First-principles data

compound, symmetry, system, theory, remark, calculated band gap [eV], lab value
Rh5PtB6, R32, +0.5% biaxial strain in the (0001) plane, GGA-PBE, -, 0.0, -
hexagonal MnB2, #191, strained +6.75% in shear between [11-20] and [0001], DFT-LDA, not the ground state, 0.0, "unstrained MnB2 (P6/mmm): band gap = 0 eV (a metal, no gap)"
orthorhombic AlCsSeTe, #69, "+3% strain along the [010] axis, no transverse cell relaxation", PBE0@PBE, -, 3.7, -
trigonal MoTaN2, #164, +0.8% biaxial strain parallel to (10-10), BLYP, -, 0.0, -
ZrTiN2, R-3m, -2.4% uniaxial strain along [11-20], GGA-PBEsol, -, 0.0, -
monoclinic Hg6Si2O7, #12, "+1.6% strain along the [100] axis, no transverse cell relaxation", HSE06@PBE, -, 1.9, -
γ-CuBr, F-43m, "+2% biaxial strain in the (111) plane, other dimensions held", HSEsol, -, 2.0, "unstrained CuBr (zinc blende, F-43m): band gap = 3.05 eV (298 K)"
orthorhombic Au3AgC8, #38, -, rev-vdW-DF2, -, 0.0, -
monoclinic Ga8Te3Se3S2, #6, -, PBE0@PBE, -, 2.0, -
trigonal GaInN2, #156, -, HSE, -, 1.3, "In0.5Ga0.5N (alloy, wurtzite, P63mc): band gap = 1.75 eV (film, 295 K, optical absorption)"
monoclinic Sb4S4BrI3, #6, [001] axis strained uniaxially by -0.5%, r2SCAN+D3(BJ), -, 1.7, -
monoclinic Al3Ga3Y2N8, #6, using the In2Ga3Al3N8 cell parameters, revPBE, -, 2.2, -
monoclinic ZrHfS4, #10, -2% biaxial strain parallel to (100), GGA-PBEsol, -, 0.5, -
TaMo7, P2/m, -, PBEsol+SOC, -, 0.0, -
orthorhombic Nb2O5, #65, [001] axis strained uniaxially by +1%, GGA-PBEsol, -, 1.5, unstrained Nb2O5 (phase not stated): band gap = 3.4 eV (approximate)
orthorhombic Cu2SrO3, #65, -3% biaxial strain parallel to (001), GGA-PBE, -, 0.0, -
monoclinic BiSbSe3, #9, -, GGA-PBEsol, -, 0.2, -
Pb2SSe, -, "free-standing 2D crystal, under an in-plane biaxial strain of +2%", DFT-LDA, -, 1.3, -
WMoSe2Te2, P3m1, +1.5% biaxial strain in the (0001) plane, r²SCAN, -, 0.7, -
monoclinic Mo3WO12, #6, +2.4% biaxial strain parallel to (001), rVV10, -, 1.8, -
orthorhombic Ni2CoFe, #25, "(001)-plane biaxial strain: -3%, cell clamped out of plane", GGA-PBE, -, 0.0, -
cubic Mg3CTe, #221, -1.6% biaxial strain parallel to (001), r²SCAN, -, 1.0, -
trigonal MoWS2Te2, #156, -, HSE, -, 0.9, -
orthorhombic GeSi5, #51, "-2.4% strain along the [010] axis, no transverse cell relaxation", HSE06@PBE, "doubtful: the k-points may have missed a band edge, or a crossing of bands", 0.9, -